CdAlGaSe4 (C2) / r²SCAN / a 8.238 Å / length of lattice vector b 10.74 Å / length of lattice vector c 5.826 Å / mass density 4.781 g cm⁻³ / mean NN distance 2.441 Å / average distance d_avg from Ga to the 4 nearest atoms 2.422 Å
epsilon-indium monoselenide, nanosheet, layer number N = 1 / LDA / CBM depth below vacuum 4.46 eV [experiment: InSe (layered, R3m): electron affinity = 4.45 eV (few layers)]
tetragonal MgHfOs2C4 (magnesium hafnium osmium carbide) (P4mm), neutral antisite hafnium on the magnesium sublattice, vs. pure elements, 32 atoms/cell / PBE / formation energy -3.00 eV
trigonal palladium silicide (P31m), zinc at the silicon position (site 2 of 2), substitution level 1/9 / PBEsol (remark: doubtful) / substitution energy 1.53 eV
Sn2TiO4 (P42/mbc), Ga substituting for Ti, 1 in 4 / PBEsol / a 8.375 Å / length of lattice vector c 5.954 Å / average distance from the dopant site to its 6 nearest neighbors 2.008 Å / atomic volume change ΔΩ/Ω_0 -1.689 %
orthorhombic HfSnSi2O8 (Imm2) / PBE / orientationally averaged effective hole mass (harmonic average) 1.670 mₑ / frequency of the highest optical mode at Γ in the computed cell 850.3 cm^-1
monoclinic Pb6Sn2Se5TeS2 (Pm) / PBEsol / formation energy from the elements -0.48 eV atom⁻¹
Cd2PCl (P3m1), sheet, 2 layers / SevenNet-0+D3(BJ) (machine-learned potential) / cleavage energy 0.25 J/m²
monoclinic ordered Ge0.5Sn2.5N4 (Pm) / r²SCAN / calculated band-gap energy 0.47 eV
monoclinic ordered InSe0.5S0.5 (P21/m), nanosheet, 2L / PBE+D3(BJ) / CBM depth below vacuum 3.90 eV
rhombohedral SnPbSTe (R3m) / PET-OMat-S (machine-learned potential) / atomic volume 30.0 Å3/atom
orthorhombic Al3NPAs (Imm2), germanium at the aluminum position (site 1 of 3), substitution level 1/15 / TPSS / calculated electronic gap between occupied and empty levels 0.000 eV
Pt2GeSi (P21/c) / PBEsol / minimum nearest-neighbour distance 2.409 Å
cubic SrTiO3 (Pm-3m), Ta substituting for Ti, 1 in 8 / PBE / a 3.959 Å / average distance from the dopant site to its 6 nearest neighbors 1.983 Å / atomic volume change ΔΩ/Ω_0 1.373 %
rhombohedral SnSb2Se2Te2 (R3m) / rVV10 / C44 25.49 GPa / ν_H 0.260
rhombohedral perovskite lanthanum gallate, (11-20)-oriented surface, 11.1 Å thick film / PBEsol / surface formation energy 1.09 J/m²